| Crystal | Symmetry | System | Functional | Remark | Result | expt. |
|---|---|---|---|---|---|---|
| α-elemental magnesium | - | at 8 GPa | DFT-PBEsol | - | ab-plane ρ × λ 9.847 10⁻¹⁶ Ω m²; c-axis resistivity scaling figure of merit (ρ0λ) 9.138 10⁻¹⁶ Ω m² | - |
| B1 zirconium(IV) carbide | - | (001)-plane biaxial strain: +3%, cell clamped out of plane | DFT-PBEsol | - | room-temperature resistivity 21.8 micro-ohm cm | unstrained ZrC (cubic (A1), Fm-3m): resistivity = 42 μΩ cm |
| cubic ordered Nb0.5Ta0.5Mo | No. 225 | cell parameters taken from NbWMo2 | DFT-PBEsol | - | λep 0.259; electron mean free path at 300 K 17.40 nm | - |
| rhombohedral Al4C3 | R-3m | +1% biaxial strain in the (0001) plane, other dimensions held | DFT-PBEsol | - | ΔE vs. the undeformed cell 2.970 meV per atom; mean in-plane stress σ∥ (positive = tensile) 4.285 GPa | - |
| hcp Y | P63/mmc | - | DFT-PBEsol | - | DOS near EF (about ±0.2 eV) 1.943 states/eV per atom; avg. Fermi velocity vF 2.592 10⁵ m/s; modulus of rigidity (Hill average) 26.69 GPa; modulus of elasticity (Hill average) 66.15 GPa; elastic stiffness coefficient c11 76.80 GPa; elastic stiffness coefficient c12 23.53 GPa | shear modulus = 25.6 GPa (hexagonal), Young's modulus = 66 GPa, C11 = 77.9 GPa, C12 = 29.2 GPa (α, single crystal) |
| rocksalt caesium fluoride | - | ε_biax = -2% in the (001) plane | GLLB-SC | - | calculated bandgap energy 10.48 eV | unstrained CsF (Fm-3m): band gap = 9.9 eV |
| tetragonal TiRuNiAl | No. 99 | - | DFT-PBEsol | - | room-temperature resistivity 20.4 micro-ohm cm | - |
| D022 titanium trialuminide | No. 139 | under uniaxial strain of -1% in the [110] direction | DFT-PBEsol | - | room-temperature resistivity 9.5 micro-ohm cm | TiAl3 (I4/mmm): resistivity = 20 μΩ cm (film, approximate value) |
| cubic double perovskite caesium silver indium bromide | - | - | WC | - | aggregate compressional wave velocity VP 3.016 km s⁻¹; S-wave velocity of the polycrystalline material 1.538 km s⁻¹; Debye temperature (elastic) 160.1 K | - |
| HfMg2B6 | R-3m | - | PET-OMAD-S (machine-learned potential) | - | modulus of rigidity (Hill average) 156.0 GPa; modulus of elasticity (Hill average) 364.7 GPa; ω_max(Γ) of the simulation cell 784.2 cm^-1; ΔE_mix vs. P6/mmm MgB2 and P6/mmm HfB2 44.52 meV per atom; Voigt-Reuss-Hill Poisson ratio ν_VRH 0.169; aggregate compressional wave velocity VP 8.350 km s⁻¹ | - |
| TiCoCu2 | P4mm | - | DFT (r2SCAN) | - | c-axis resistivity scaling figure of merit (ρ0λ) 52.03 10⁻¹⁶ Ω m² | - |
| TaRu2Al | P4/mmm | - | DFT-PBE | - | DOS near EF (about ±0.2 eV) 0.219 states/eV per atom; avg. Fermi velocity vF 4.826 10⁵ m/s | - |
| hexagonal NbVN2 | No. 187 | - | rVV10 | - | DOS near EF (about ±0.2 eV) 0.144 states/eV per atom | - |
| hexagonal Ti2InC | No. 194 | ε_biax = +1% in the (0001) plane | DFT-PBEsol | - | a 3.139 Å; unit-cell edge length c 13.97 Å; crystal density 6.202 g/cm3; average nearest-neighbor distance 2.339 Å; minimum distance from Ti to its nearest neighbors 2.117 Å; longest Ti bond length in the first coordination shell 2.117 Å | unstrained Ti2InC (MAX phase, P63/mmc): a = 3.13, c = 14.06 Å; unstrained Ti2InC (P63/mmc): density = 6.19 g/cm³ (X-ray diffraction) |
| rocksalt hafnium(IV) carbide | No. 225 | - | PET-OMAD-S (machine-learned potential) | - | modulus of rigidity (Hill average) 160.0 GPa; modulus of elasticity (Hill average) 388.8 GPa; elastic stiffness coefficient c11 513.5 GPa; elastic stiffness coefficient c12 84.03 GPa; elastic stiffness coefficient c44 131.2 GPa; ω_max(Γ) of the simulation cell 562.1 cm^-1 | shear modulus = 193 GPa (300 K), Young's modulus = 460 GPa, C11 = 500 GPa (B1 NaCl, 298 K), C12 = 114 GPa (B1 NaCl, 298 K), C44 = 180 GPa |
| B2 TiRu | No. 221 | - | PBE+rVV10L | - | volume 14.5 A^3/atom | volume = 14.42 Å³/atom (diffraction) |
| Cr3Si-type Ti3Pt | - | - | DFT (LDA) | - | volume 15.0 A^3/atom | volume = 15.91 Å³/atom (diffraction) |
| MgO | Fm-3m | -0.8% uniaxial strain along [001] | DFT-PBEsol | - | hole conductivity effective mass (directional harmonic mean) 0.841 m0; ΔE vs. the undeformed cell 0.558 meV per atom; uniaxial tensile stress (negative in compression) -2.161 GPa | - |
| zincblende aluminium arsenide | No. 216 | at 4 GPa | PBEsol on HSE06 bands+SOC | - | 300 K electron mobility averaged over x, y and z 538.1 cm2/V·s; hole mobility at 300 K averaged over x, y and z 201.6 cm2/V·s | AlAs (zincblende, F-43m) at ambient pressure: electron mobility = 280 cm²/(V s) (300 K), hole mobility = 100 cm²/(V s) |
| rhombohedral lithium hexafluorophosphate | No. 148 | - | DFT-PBE | - | volume 12.2 A^3/atom | - |
| SnSiO4 | I41/amd | - | DFT-PBE | - | volume 11.0 A^3/atom | - |
| beta-cristobalite silicon(IV) oxide | No. 122 | - | PET-OMAD-S (machine-learned potential) | without LO-TO splitting | highest phonon wavenumber at q = 0 (without LO–TO splitting) 1091 cm^-1 | SiO2 (rutile (stishovite), P42/mnm): highest zone-centre phonon = 967 cm⁻¹ (Raman scattering) |
| cubic RuCoSi | No. 216 | - | hybrid DFT (HSE06) | - | maximum local spin moment 1.593 μB | - |
| body-centered tetragonal indium metal | - | under uniaxial strain of +2.4% in the [100] direction | DFT (r2SCAN) | - | volume 26.4 A^3/atom | unstrained In (I4/mmm): volume = 25.49 Å³/atom (diffraction) |
| rhombohedral ordered Sc0.5In0.5N | No. 160 | under uniaxial strain of +2.25% in the [11-20] direction | HSEsol | - | calculated bandgap energy 2.15 eV | - |
| AlB2-type tantalum diboride | No. 191 | at 6 GPa | DFT-PBEsol | without LO-TO splitting | highest phonon wavenumber at q = 0 (without LO–TO splitting) 841 cm^-1 | - |
| trigonal GaBPSb | No. 156 | - | PET-OMAD-S (machine-learned potential) | without LO-TO splitting | highest phonon wavenumber at q = 0 (without LO–TO splitting) 662 cm^-1 | - |
| monteponite (cadmium monoxide) | - | at 6 GPa | WC | - | calculated bandgap energy 0.00 eV | CdO (Fm-3m) at ambient pressure: band gap = 0.84 eV (100 K, thermoreflectance) |
| tetragonal yttrium diboride | No. 139 | cell parameters taken from YC2 | DFT (r2SCAN) | - | DOS near EF (about ±0.2 eV) 0.432 states/eV per atom; avg. Fermi velocity vF 6.385 10⁵ m/s; direction-averaged Drude plasma frequency 6.085 eV; intraband plasma energy for polarisation parallel to the basal plane 4.558 eV; intraband plasma frequency ωp (E ∥ c) 8.340 eV; ρ × λ (directional average) 9.258 10⁻¹⁶ Ω m² | - |
| cubic ordered Mg0.75Zn0.25O | No. 221 | ε_biax = -2% in the (001) plane | PBE0@PBE | - | calculated bandgap energy 5.00 eV | - |
| cubic perovskite CsHgF3 | Pm-3m | at 10 GPa | DFT (r2SCAN) | - | volume 17.2 A^3/atom | CsHgF3 (Pm-3m) at ambient pressure: volume = 19.09 Å³/atom (diffraction) |
| Cu3Ir | Pm-3m | - | PW91 | - | volume 12.6 A^3/atom | - |